DFT results

| formula | space group | case | experimental value | functional | remark | result |
|---|---|---|---|---|---|---|
| ordered MnGaAlTe₃.₅Se₀.₅ | Pm, No. 6 | - | - | r2SCAN+rVV10 | - | mass per unit volume 4.97 g cm⁻³; formation energy ΔEcp relative to the most competing phases 39 meV atom⁻¹; cohesive energy (E_coh) 3.42 eV per atom |
| chalcopyrite copper aluminum selenide | - | - | - | AFQMC on cohesion (against r2SCAN+rVV10) | - | AFQMC correction to the cohesive energy -0.14 eV per atom |
| Ho₃LiS₄ | Pm3̄m, No. 221 | - | - | DFT-r2SCAN | - | shear elastic modulus 57.9 GPa; Young's modulus of elasticity 144 GPa |
| W₆Ge | P2₁/m, No. 11 | - | - | DFT-r2SCAN | - | ΔEf 0.1 eV per atom |
| AlMn₂ | Fd3̄m, No. 227 | - | - | DFT-PBEsol | - | magnetic moment per atom 0.0 μB/atom |
| (112)-oriented SnPdCoSc surface | P4/nmm, No. 129 | - | - | DFT-r2SCAN | - | work function φ 4.0 eV |
| CuAl₂O₄ (copper(II) aluminate) | I4₁/amd, No. 141 | (001) surface plane | - | DFT-r2SCAN | may be polar | surface energy per unit area 1.5 J/m2 |
| OsYO₄ | P2₁/c, No. 14 | - | - | DFT-HSE06 | - | ΔEf -2.2 eV per atom |
| ZrPtO₄ | P2₁/c, No. 14 | - | - | DFT-r2SCAN | - | mass per unit volume 8.10 g cm⁻³; cohesive energy (E_coh) 5.76 eV per atom |
| WTi₂O₆ | Pmn2₁, No. 31 | - | - | r2SCAN+U | - | maximum atomic magnetic moment μ_max 0.84 μ_B; magnetization 0.00 T; energy of the lowest non-ferromagnetic order relative to the ferromagnetic state -137 meV per magnetic atom |
| Zr₂SrO₅ | P6₃, No. 173 | - | - | DFT-r2SCAN | - | volume 14 Å³/atom |
| Tc₂LaLiO₆ | R3, No. 146 | - | - | DFT-HSE06 | - | maximum atomic magnetic moment μ_max 1.60 μ_B; magnetization 0.00 T; energy of the lowest non-ferromagnetic order relative to the ferromagnetic state -238 meV per magnetic atom |
| VFeNiO₅ | C2/c, No. 15 | - | - | r2SCAN+U | - | volume 12 Å³/atom |
| RbCO₂N₄ | C2/c, No. 15 | - | volume = 13.92 Å³/atom (153 K, diffraction) | r2SCAN+rVV10 | - | volume 14 Å³/atom |
| paramelaconite (Cu₄O₃) | - | - | ordered moment = 0.46 μB (single crystal, for Cu, single-crystal neutron diffraction) | DFT-r2SCAN | - | maximum atomic magnetic moment μ_max 0.57 μ_B; magnetization 0.00 T; energy of the lowest non-ferromagnetic order relative to the ferromagnetic state -30 meV per magnetic atom |
| Al₃SiBC₄ | R3m, No. 160 | - | - | diffusion Monte Carlo on cohesion (with LDA's fixed nodes) | - | diffusion Monte Carlo cohesive energy 5.94 eV per atom |